{"compound": "BaFe2PAs", "space_group": "I4mm", "system": "(100) surface, 5.8 Å film", "method": "PET-OMat-S (machine-learned potential)", "E_surf [J m⁻²]": 1.1}
{"compound": "AuAlS₃", "space_group": "#9", "method": "PBE", "theoretical smallest valence-to-conduction band gap at the same k-point [eV]": 0.556}
{"compound": "calcium selenate", "space_group": "#88", "system": "neutral selenium vacancy, relative to the pure elements, supercell of 24 atoms", "method": "r²SCAN", "ΔE_f [eV]": 6.6}
{"compound": "Ta₃Nb₂C₅", "space_group": "#166", "method": "PBEsol", "mean density of states in a window of roughly ±0.4 eV centred on E_F [states/eV per atom]": 0.333}
{"compound": "Sc₃InGa₂Al₂O₁₂", "space_group": "#146", "method": "MACE-MPA-0+D3(BJ) (machine-learned potential)", "E_f [eV per atom]": -2.9}
{"compound": "Cs₂SnCl₂I₄", "space_group": "#139", "method": "HSE06@PBE", "theoretical band gap [eV]": 1.2}
{"compound": "sodium lutetium sulfide", "space_group": "#166", "system": "potassium-for-sodium substitution, substituted fraction x = 1/7", "method": "PBE+D3", "remark": "doubtful: it includes the strain energy of another functional's geometry", "ΔE_sub [eV]": 0.3}
{"compound": "MgZnAl₄O₈", "space_group": "#216", "system": "nitrogen-for-oxygen substitution (next to 3 Al and 1 Mg), 12.5% N-doped", "method": "PBEsol", "total spin moment m_s of the cell [μ_B]": 1}
{"compound": "trisilicon tetranitride", "system": "slab model of the (0001) surface, ~7 Å thick, outermost N replaced by As", "method": "PBE", "theoretical band gap [eV]": 1.2}
{"compound": "NaBiF6", "space_group": "Fm-3m", "system": "(001) surface, 13.0 Å film", "method": "PBEsol", "electron affinity [eV]": 7.0}
{"compound": "Mn₂P₂S₃Te₃", "space_group": "#8", "system": "two-dimensional (2D) nanosheet, 1 monolayer", "method": "rev-vdW-DF2", "E_f [eV per atom]": -0.1}
{"compound": "β-InSe", "space_group": "P63/mmc", "method": "PBE+D3", "remark": "doubtful: it includes the strain energy of another functional's geometry", "E_f [eV per atom]": -0.6, "experiment": "InSe (R3m): formation enthalpy = -118 kJ/mol (at 298 K)"}
{"compound": "bcc elemental iron(001)", "system": "film thickness 4.2 Å", "method": "PBE", "E_surf [J m⁻²]": 2.5, "experiment": "Fe (Im-3m): mean surface energy = 2.1 J/m² (generally measured just below the melting point)"}
{"compound": "InGaP2", "space_group": "R-3m", "method": "PBE", "mean density of states in a window of roughly ±0.4 eV centred on E_F [states/eV per atom]": 0.479}
{"compound": "IrCu₅Al₄(010)", "space_group": "#12", "system": "film thickness 4.0 Å", "method": "PBE", "remark": "doubtful: it includes the strain energy of another functional's geometry", "E_surf [J m⁻²]": 1.3}
{"compound": "AlNbN₂", "space_group": "#166", "method": "LDA", "unit-cell edge length a [angstrom]": 2.873, "c lattice constant [angstrom]": 15.50, "ρ [g/cc]": 6.647, "mean distance to the closest neighbouring atom [angstrom]": 2.055, "shortest nearest-neighbor distance [angstrom]": 2.003}
{"compound": "Tl₂ClI", "space_group": "#38", "system": "two-dimensional (2D) nanosheet, 3-layer", "method": "PBEsol", "remark": "doubtful", "electron affinity [eV]": 3.5}
{"compound": "hafnium(IV) selenide", "space_group": "#164", "system": "antimony-for-selenium substitution, 1-in-18 doping, with -1% equibiaxial strain parallel to (0001)", "method": "PBE+D3(BJ)", "unit-cell edge length a [angstrom]": 3.678, "c lattice constant [angstrom]": 6.163, "average nearest-neighbor distance at the 3-coordinate dopant site [angstrom]": 2.895, "change in cell volume per atom [%]": 0.104}
{"compound": "Ta2O5", "space_group": "Pmmn", "system": "(010) surface, 6.6 Å film", "method": "PBEsol", "electron affinity [eV]": 4.1, "experiment": "Ta2O5 (phase not stated): electron affinity = 3.3 eV"}
{"compound": "WMoSe₂Te₂", "space_group": "#187", "system": "phosphorus-for-selenium substitution, 12.5% P-doped", "method": "rev-vdW-DF2", "remark": "doubtful: the moment doesn't fit the electron count, so bands are partly filled on this k-mesh", "total spin moment m_s of the cell [μ_B]": 0.519, "largest local magnetic moment (spin contribution) [μ_B]": 0.063}
{"compound": "lead sulphite", "system": "two-dimensional (2D) nanosheet", "method": "r²SCAN", "E_f [eV per atom]": -1.3}
{"compound": "Sb8Se5STe6", "space_group": "P1", "method": "LDA", "remark": "doubtful: it includes the strain energy of another functional's geometry", "E_f [eV per atom]": -0.1}
{"compound": "CuAl₅", "space_group": "#65", "system": "gold-for-copper substitution, substituted fraction x = 1/6", "method": "MACE-MPA-0 (machine-learned potential)", "ΔE_sub [eV]": -0.4}
{"compound": "TiGa₃", "system": "slab model of the (100) surface, ~8 Å thick, outermost Ga replaced by Ge", "method": "PBEsol", "mean density of states in a window of roughly ±0.2 eV centred on E_F [states/eV per atom]": 0.473}